DFT results

r2SCAN+rVV10 gives the (100) surface of half-Heusler LuPdSb (space group F-43m) a surface energy γ of 1.4 J m-2.
effective-mass theory with HSE06 parameters and dopant level, in ionisation statistics predicts that Zn-doped GaP (1×10¹³ cm⁻³) under +0.6% strain has a carrier freeze-out point of 56.5 K.
r2SCAN+rVV10 predicts that F₆NiZn (space group P-31c, No. 163) has a mass density of 4.04 g cm⁻³, a signed distance to the hull of all other phases (positive above) of 52 meV atom⁻¹ and a cohesive energy of the solid of 3.52 eV atom⁻¹.
r2SCAN predicts that B₂BaC₂Th (space group C2/m, No. 12) has a magnetic moment per atom of 0.0 Bohr magnetons per atom.
PBEsol predicts that Cu₆SnZn (space group P-6m2, No. 187) has a mass density of 9.17 g cm⁻³ and a density of states at the Fermi energy of 0.32 per eV per atom.
PBEsol interface line-up with HSE06 oxide band edges gives HfN on 2.83 nm HfO2 and 0.5 nm SiO2, cap plane with 1 Al, oxygen plane with 2 C and 1 N an effective work function of 4.61 eV.
B3LYP-D3(BJ) saddle energies with OrbMol vibrations in transition-state theory and a hole-coating simulation gives SiH2(NMe2)2, 200 °C a log10 of the exposure required to coat the hole, in Pa·s of 4.87.
r2SCAN+rVV10 gives RbLuSe2 (space group P63mc) a calculated bandgap energy of 2.4 eV.
HSE06+D3 predicts that YBi2O2Cl5 (space group Cmcm) has a calculated bandgap energy of 3.5 eV.
PBEsol gives the strained Ir/Co₃/Pt₁/Cu₂ heterostructure (ε = +0.4%) an areal strain energy of the magnetic and capping films of 2.49 J m-2.
r2SCAN gives BGdO₃ (space group Pnma, No. 62) an average volume per atom of 11 Å³ per atom. Experiment gives BGdO3 (P63/mmc) a volume of 12.60 Å³/atom (diffraction).
PET-MAD, by classical dynamics predicts that CaAl2O4 (space group P21/m) (element: Ca, temperature: 1200, vacancies: 2) (remark: an upper limit) has a log10 Ca self-diffusivity (or upper limit) in MD simulations with a universal machine-learned force field at T = 1200 K and 2% Ca-site vacancy concentration of -6.15 cm²/s and a base-10 logarithm of the calcium ion conductivity (or its upper limit) at 1200 K with 2% vacancies on the calcium sublattice from molecular dynamics using a universal machine-learning potential of -1.26 S/cm.
r2SCAN+rVV10 gives Br₃SrTl (space group Cmcm, No. 63) an E_f of -1.8 eV atom⁻¹.
r2SCAN predicts that the HfLaMo₃Ta₅ (010) surface (space group Cmcm, No. 63) has a workfunction of 3.0 eV.
r2SCAN predicts that the AuN₂Th₂ (103) surface (space group I4/mmm, No. 139) has a surface energy γ of 0.9 J m-2.
PBEsol predicts that InMgNi₄Tm₂ (space group Pmm2, No. 25) (remark: 4f moments left out) has a magnetic moment per atom of 0.0 Bohr magnetons per atom.
r2SCAN solubilities by mass action, with pair-diffusion equations predicts that the Ge junction formed by a 0.2 s drive-in at 750 °C from a 30 nm layer with 3.2×10²⁰ cm⁻³ Ga into a background doping of 1×10¹⁷ cm⁻³ P has a surface active concentration C_act of 31.9 10¹⁹ cm⁻³.
VASP (LAK) gives AlInAs2 on Ga3InAs4 at −1% strain, cation first, with Si–Si pairs (remark: positive if it keeps its carrier in the second material) a ΔEv of 0.645 eV and a CB offset of 0.0865 eV.
r2SCAN gives Chevrel-phase Mo₆S₈Tl (remark: the magnetic order is undecided) a magnetic moment per atom of 0.1 Bohr magnetons per atom.
r2SCAN+rVV10 predicts that BaCu (space group R-3m, No. 166) has an E_f of 0.0 eV atom⁻¹.
r2SCAN gives the (001) surface of BaIr2P2 (space group I4/mmm) a workfunction of 1.6 eV.
r2SCAN+rVV10 predicts that CsRb2BN2 (space group Cmcm) has an average volume per atom of 23 Å³ per atom.
PBE predicts that Cl–Si(O)–NH–Si–OH dimers under +1.2% strain has a strain and steric energy of 0.42 eV per dimer and an IP of 5.18 eV.
r2SCAN+rVV10 predicts that the (001) surface of AuInCl6 (space group C2) has an ionization potential (IP) of 7.9 eV.
Our DFT code (r2SCAN) gives WSe2, doped with 10^17.5 cm⁻³ As, grown at 1025 °C with anion share 0.35 a log10 of the p-type carrier density in 1/cm³ of 17.32, an EA − EV of 0.0903 eV, a solid solubility as log10(atoms/cm³) of 19.74 and a chemical-potential supersaturation of -0.733 eV.
r2SCAN predicts that kappa-AlCCo₃ (space group Pm-3m, No. 221) has a mass density of 6.97 g cm⁻³, a signed distance to the hull of all other phases (positive above) of 112 meV atom⁻¹, a cohesive energy of the solid of 5.18 eV atom⁻¹ and a density of states at the Fermi energy of 0.35 per eV per atom.
r2SCAN+rVV10 gives the (001) surface of CsPd4Al2Te2 (space group I4/mmm) a workfunction of 1.7 eV.
VASP (PBEsol, Makov-Payne) gives three-coordinate oxygen vacancy neighboring aluminum in HfO₂ at a relative chemical potential Δμ(O) of −2 eV a thermal trap depth of the first electron of 0.746 eV, a lattice relaxation energy for the first electron of 1.03 eV, an optical trap depth of the first electron of 1.78 eV and an EB of 1.27 eV.
r2SCAN gives Ca₂O₇SrTi₂ (space group I4/mmm, No. 139) a mass density of 4.25 g cm⁻³, a signed distance to the hull of all other phases (positive above) of 21 meV atom⁻¹ and a cohesive energy of the solid of 6.33 eV atom⁻¹.
PBE gives the Cu₂KS₂ (101) surface (space group I4/mmm, No. 139) a workfunction of 5.0 eV.
PBE predicts that the (101) surface of CsCu2Se2 (space group I4/mmm) has a surface energy γ of 0.2 J m-2.
r2SCAN gives FeRuIrP2 (space group P3m1) an average volume per atom of 13 Å³ per atom.